First-principles data

- NiPtAl2 in P4/mmm, +1.6% uniaxial deformation along [001]: GAM (remark: without LO-TO splitting) maximum zone-center phonon frequency (no LO-TO splitting) 351 1/cm
- LiNi2P2 in I4/mmm: optB88-vdW (remark: without LO-TO splitting) maximum zone-center phonon frequency (no LO-TO splitting) 463 1/cm
- NaO2Cl in C2/c: DFT (PBEsol) (remark: without LO-TO splitting) maximum zone-center phonon frequency (no LO-TO splitting) 836 1/cm
- SrCaHgF6 in Imm2: r2SCAN meta-GGA (remark: without LO-TO splitting) maximum zone-center phonon frequency (no LO-TO splitting) 363 1/cm
- Cu3Ni2 in C2/m: SevenNet-l3i5 (machine-learned potential) (remark: without LO-TO splitting) maximum zone-center phonon frequency (no LO-TO splitting) 261 1/cm
- LiNbRhGa in F-43m: DFT (PBEsol) (remark: without LO-TO splitting) maximum zone-center phonon frequency (no LO-TO splitting) 439 1/cm
- Hf2WN in Immm: HSE06 hybrid DFT (remark: without LO-TO splitting) maximum zone-center phonon frequency (no LO-TO splitting) 753 1/cm
- CsRbH2I4 in I422: PET-MAD-S 1.6 (machine-learned potential) (remark: without LO-TO splitting) maximum zone-center phonon frequency (no LO-TO splitting) 857 1/cm
- MgGa2GeN4 in Pmm2: DFT-LDA (remark: without LO-TO splitting) maximum zone-center phonon frequency (no LO-TO splitting) 775 1/cm
- Nb3Sb in Pm-3n, at 4 GPa: r2SCAN meta-GGA (remark: without LO-TO splitting) maximum zone-center phonon frequency (no LO-TO splitting) 254 1/cm [expt.: Nb3Sb (Pm-3n) at ambient pressure: highest zone-centre phonon 257 cm⁻¹ (single crystal, 283 K, Raman scattering)]
- Cd2SnSiP4 in I-4, +2.4% biaxial strain in the (110) plane: DFT (PBEsol) (remark: without LO-TO splitting) maximum zone-center phonon frequency (no LO-TO splitting) 439 1/cm
- Zr2Al in I4/mcm: HSE06 hybrid DFT (remark: without LO-TO splitting) maximum zone-center phonon frequency (no LO-TO splitting) 363 1/cm
- Cd3HgSTe3 in P3m1, -1.5% uniaxial strain along [11-20]: DFT (PBEsol) (remark: without LO-TO splitting) maximum zone-center phonon frequency (no LO-TO splitting) 264 1/cm
- InAl2As2Bi in Pm: DFT (PBEsol) (remark: without LO-TO splitting) maximum zone-center phonon frequency (no LO-TO splitting) 342 1/cm
- In2Ga2AsP2Sb in P2, (100)-plane biaxial strain: -1%: r2SCAN meta-GGA (remark: without LO-TO splitting) maximum zone-center phonon frequency (no LO-TO splitting) 317 1/cm
- LaTiAs2 in R-3m: DFT (PBEsol) (remark: without LO-TO splitting) maximum zone-center phonon frequency (no LO-TO splitting) 256 1/cm
- PdTl2Br6 in Fm-3m: B1WC (remark: without LO-TO splitting) maximum zone-center phonon frequency (no LO-TO splitting) 275 1/cm
- Zr3VC4 in Cmmm: PET-OMAD-S (machine-learned potential) (remark: without LO-TO splitting) maximum zone-center phonon frequency (no LO-TO splitting) 737 1/cm
- ScAgNiSn in F-43m: HSE06 hybrid DFT (remark: without LO-TO splitting) maximum zone-center phonon frequency (no LO-TO splitting) 216 1/cm
- Zn2GeO4 in I-42m: DFT (PBEsol) (remark: without LO-TO splitting) maximum zone-center phonon frequency (no LO-TO splitting) 728 1/cm [expt.: Zn2GeO4 (R-3): highest zone-centre phonon 802 cm⁻¹ (micro-Raman)]
- Ga4AsBi3 in R3m: SevenNet-l3i5 (machine-learned potential) (remark: without LO-TO splitting) maximum zone-center phonon frequency (no LO-TO splitting) 206 1/cm
- Ga4Sb3P in P-43m, -3% uniaxial deformation along [111]: r2SCAN meta-GGA (remark: without LO-TO splitting) maximum zone-center phonon frequency (no LO-TO splitting) 329 1/cm
- NaAu2PSe4 in I222, at a pressure of 1.5 GPa: PET-OMat-S (machine-learned potential) (remark: without LO-TO splitting) maximum zone-center phonon frequency (no LO-TO splitting) 405 1/cm
- zinc-blende BeS, (110)-plane biaxial strain: +1%: DFT (PBEsol) (remark: without LO-TO splitting) maximum zone-center phonon frequency (no LO-TO splitting) 572 1/cm
- In4P3Sb in R3m: DFT (PBEsol) (remark: without LO-TO splitting) maximum zone-center phonon frequency (no LO-TO splitting) 315 1/cm
- SbS2 in C2, using the AsS2 cell parameters: rVV10 (remark: without LO-TO splitting) maximum zone-center phonon frequency (no LO-TO splitting) 468 1/cm
- Cr2Co in Fd-3m: PET-MAD-S 1.6 (machine-learned potential) (remark: without LO-TO splitting) maximum zone-center phonon frequency (no LO-TO splitting) 406 1/cm
- GaSeCl in P21/m: PET-OMat-S+D3(BJ) (machine-learned potential) (remark: without LO-TO splitting) maximum zone-center phonon frequency (no LO-TO splitting) 406 1/cm
- TaWTi2C4 in P3m1: DFT (PBEsol) (remark: without LO-TO splitting) maximum zone-center phonon frequency (no LO-TO splitting) 718 1/cm
- K2PbI4 in C2/m: DFT (PBEsol) (remark: without LO-TO splitting) maximum zone-center phonon frequency (no LO-TO splitting) 115 1/cm
- Sr2ScTaO6 in P4/mmm: SevenNet-0 (machine-learned potential) (remark: without LO-TO splitting) maximum zone-center phonon frequency (no LO-TO splitting) 815 1/cm
- BaCaMgTe3 in Cmcm, (100)-plane biaxial strain: -1.5%: r2SCAN meta-GGA (remark: without LO-TO splitting) maximum zone-center phonon frequency (no LO-TO splitting) 280 1/cm